formula  symmetry  system  functional  remark  result  experimental value
(001)-oriented B27 iron monoboride surface  -  7.9 Å thick  GGA-PBE  -  vacuum work function 4.7 eV  FeB (Pnma): work function 3.6 eV
A15 Mo3Ga  -  lithium dopant on a gallium site, substitution level 1/8  r²SCAN  -  lattice parameter a 4.939 Å; average of the 12 shortest interatomic distances from the doping site 2.743 Å; lattice volume change on a per-atom basis -0.426 %  -
HfZrS2TeSe  -  sheet  SevenNet-0 (machine-learned potential)  -  E_mix (reference: HfZrS2Se2 and HfZrS2Te2 sheets of the same type) -13.04 meV atom⁻¹  -
R8 Ge  R-3  (10-10) surface, 3.6 Å film, hydrogen-capped  r²SCAN  -  electron affinity χ 3.1 eV  -
SrBiO2Br  Cmcm  -  MACE-MPA-0 (machine-learned potential)  -  volume per atom 22 Å³/atom  volume 20.88 Å³/atom (diffraction)
lead tin telluride PbSnTe2  R-3m, No. 166  (11-20) slab, 6.9 Å thick  GGA-PBE  -  average nearest-neighbor distance 3.125 Å; z_max − z_min of the slab's atomic positions 4.385 Å; minimum atomic pair distance r_min 3.089 Å  -
indium gallium sulfide InGaS2  R3m, No. 160  two-dimensional crystal, layer number N = 1  DFT-LDA  doubtful  valence band maximum below the vacuum level 6.7 eV  -
lithium tantalum niobium oxide Li2TaNbO6  R-3, No. 148  -  WC  -  formation enthalpy -2.8 eV/atom  -
sodium cadmium sulfide Na2Cd3S4  P-43m, No. 215  neutral interstitial sodium, 36-atom supercell, elemental reference states  GGA-PBEsol  -  formation energy E_f -0.3 eV  -
Ti2CuAl intermetallic  P4/mmm, No. 123  -  GGA-PBEsol  -  lattice parameter a 2.793 Å; c-axis lattice parameter 15.14 Å  -
Pb5 S1 Se2 Te2  R3m, No. 160  -  MACE-MPA-0 (machine-learned potential)  -  elastic stiffness constant C44 31.25 GPa  -
cesium lithium chloride Cs2LiCl3  Cmcm, No. 63  (110) slab, 4.2 Å thick  PBE+D3  -  valence band maximum below the vacuum level 5.9 eV  -